We ran DFT-HSE06 on niobium phosphide (I41md) ((001) plane strained biaxially by -1%) (remark: doubtful: the step to a band edge, which was taken from another method's bands, may not hold here) and found that its calculated band gap is 0.00 eV. In the lab, unstrained NbP (non-centrosymmetric tetragonal, I41md) shows a band gap of 0 eV (metallic, no gap).
When W2SSe3 (C2/m) (+1% biaxial strain in the (100) plane) is calculated with GFN1-xTB (tight binding), the calculated direct band gap is 1.759 eV.
We ran DFT-PBE on TiWTe8 (P422) and found that its ρ is 6.980 g/cm3, its average nearest-neighbor distance is 2.849 Å, its unit-cell parameter a is 6.571 Å, its unit-cell edge length c is 6.901 Å and its mean distance between the titanium site and the 8 closest atoms is 2.890 Å.
When PbHgF3 (R3c) is calculated with DFT-PBEsol, the density of states within about 0.2 eV of the Fermi energy is 0.557 states/eV per atom.
When Mg4H7F (Amm2) (uniaxial strain ε = -1% along [010]) is calculated with DFT (LDA), the calculated direct band gap is 4.404 eV.
We ran PBE+D3(BJ) on CuInI4 (R-3m) ((0001) plane strained biaxially by +3%) and found that its unit-cell parameter a is 4.209 Å, its unit-cell edge length c is 76.31 Å, its ρ is 5.838 g/cm3, its average nearest-neighbor distance is 2.960 Å, its shortest center-to-vertex distance in the In coordination polyhedron is 3.079 Å and its longest center-to-vertex distance in the In coordination polyhedron is 3.079 Å.
We ran DFT-PBEsol on TiNi2Cu (Fm-3m) and found that its average volume per atom is 11.8 Å^3/atom.
When a sheet of MoSe2 (-1% biaxial strain in its plane) is calculated with DFT (LDA), the lowest Γ-point phonon frequency excluding acoustic modes (imaginary reported as negative) is 171.1 cm⁻¹.
When Ti2Pd2GeSi (Pmn21) is calculated with SevenNet-0 (machine-learned potential), the ΔEf is -0.81 eV atom⁻¹.
When MnNiP (P-62m) is calculated with PET-OMat-S (machine-learned potential), the average volume per atom is 11.3 Å^3/atom.
We ran CHGNet 0.3.0 (machine-learned potential) on Li2TaNbO6 (R3) (+1% biaxial strain in the (0001) plane) and found that its ΔE vs. the undeformed cell is 1.170 meV atom⁻¹ and its mean in-plane stress σ∥ (positive = tensile) is 1.637 GPa.
We ran HSE06@PBE on AlGa2N3 (Imm2) (at 8 GPa) and found that its calculated direct band gap is 4.084 eV. Measurements on AlGa2N3 (alloy, P63mc) find a band gap of 4.09 eV (film, photoluminescence peak).